Formula; Space group; System; Functional; Remark; Result; lab value
La3Se2SF3; R32; -; r2SCAN; -; formation enthalpy -3.35 eV atom⁻¹; -
Sc2ZrNbGe2; P-4m2; -; r2SCAN; -; "ρ 5.820 g/cm3; average nearest-neighbor distance 2.830 Å; unit-cell edge length a 4.002 Å; length of lattice vector c 7.468 Å; average Zr-site bond length (8 nearest neighbors) 2.842 Å"; -
TiSnO; P3m1; -; vdW-DF3-opt2; -; V/N 18.6 A^3/atom; -
Pb2CdI6; P-31m; -; HISS+SOC; -; calculated minimum direct energy gap 2.760 eV; -
titanium aluminide; Fd-3m; -; PBEsol; -; lowest zone-center optical phonon frequency (negative if imaginary) 193.9 cm⁻¹; -
Cs2H2FBr3; Fmm2; on the lattice of Cs2H2FCl3; HSE06; without LO-TO splitting; highest phonon wavenumber at q = 0 (without LO–TO splitting) 3134 cm⁻¹; -
KLiGeF6; P312; -; PET-MAD-S 1.6 (machine-learned potential); -; K0 33 GPa; -
CaAgPO4; I-4; -; r2SCAN; -; εs 6.6; -
K2C4N4IBr; C2/m; -; PET-OMAD-S (machine-learned potential); -; elastic Debye temperature θD 144.4 K; -
TeSeO4; C2221; -; PBEsol; -; "ε∞ (isotropic average) 5.757; mean long-wavelength refractive index 2.399"; -
PbCrF6; R-3; on the lattice of CaCrF6; MS-B86bl; -; "near-Fermi-level density of states (DOS, window half-width ≈ 0.2 eV) 0.811 states/eV per atom; near-EF spin polarization 100 %; maximum site-projected spin moment 2.023 μB"; -
Pb5S4Se; C2/m; on the lattice of Ca5S4Se; r2SCAN; without LO-TO splitting; highest phonon wavenumber at q = 0 (without LO–TO splitting) 258 cm⁻¹; -
CaCu2SiS4; I-42m; -; PBEsol; -; "harmonic mean of the directional hole effective masses 0.749 m₀; Hill-averaged shear modulus GH 16.13 GPa; isotropic Young's modulus in the Voigt–Reuss–Hill (VRH) scheme 44.91 GPa; elastic stiffness constant C11 113.6 GPa; elastic stiffness constant C12 79.34 GPa"; -
MgZn4Se3Te2; Cm; -1% biaxial strain in the (001) plane; HSE06; -; calculated minimum direct energy gap 2.212 eV; -
Ca3Ag2Ga; P4/mmm; -; MACE-MPA-0 (machine-learned potential); -; K0 33 GPa; -
MgZnO2; P-4m2; -2% biaxial strain in the (001) plane; HSE06; -; calculated bandgap 3.43 eV; MgZnO2 (alloy, P63mc): band gap 4.5 eV (film)
Mg2V2IBr7; Cm; -; rVV10; not the ground state; K0 23 GPa; -
cobalt monoboride; Pnma; -; LDA (VWN); -; near-Fermi-level density of states (DOS, window half-width ≈ 0.2 eV) 0.207 states/eV per atom; -
BaGeAs; P-6m2; -; PET-MAD-S 1.6 (machine-learned potential); -; "Hill-averaged shear modulus GH 13.90 GPa; isotropic Young's modulus in the Voigt–Reuss–Hill (VRH) scheme 37.77 GPa; elastic stiffness constant C11 67.12 GPa; elastic stiffness constant C12 57.55 GPa; elastic stiffness constant C13 20.63 GPa; elastic stiffness constant C33 73.43 GPa"; -
Ga3Al3P4Bi2; Pmm2; on the lattice of Ga3Al3P4Sb2; vdW-DF-C09; -; calculated minimum direct energy gap 0.320 eV; -
MgCuZn2O4; Pmm2; -; rVV10; -; "ρ 4.464 g/cm3; average nearest-neighbor distance 1.977 Å; unit-cell edge length a 3.697 Å; b 7.187 Å; length of lattice vector c 3.957 Å; average Cu-site bond length (4 nearest neighbors) 1.980 Å"; -
HfPtSSe3; P3m1; +4.5% biaxial strain in the (0001) plane, other dimensions held; r2SCAN+D3(BJ); -; "strain energy Es 48.87 meV/atom; half-trace of the in-plane stress tensor (compression negative) 6.973 GPa"; -
magnesium cyanamide; P63/mmc; -; r2SCAN; -; V/N 10.8 A^3/atom; -
RuCuAl; Cmcm; -; r2SCAN; -; "ρ 8.120 g/cm3; average nearest-neighbor distance 2.476 Å; unit-cell edge length a 4.359 Å; b 8.231 Å; length of lattice vector c 4.369 Å; average Cu-site bond length (14 nearest neighbors) 2.750 Å"; -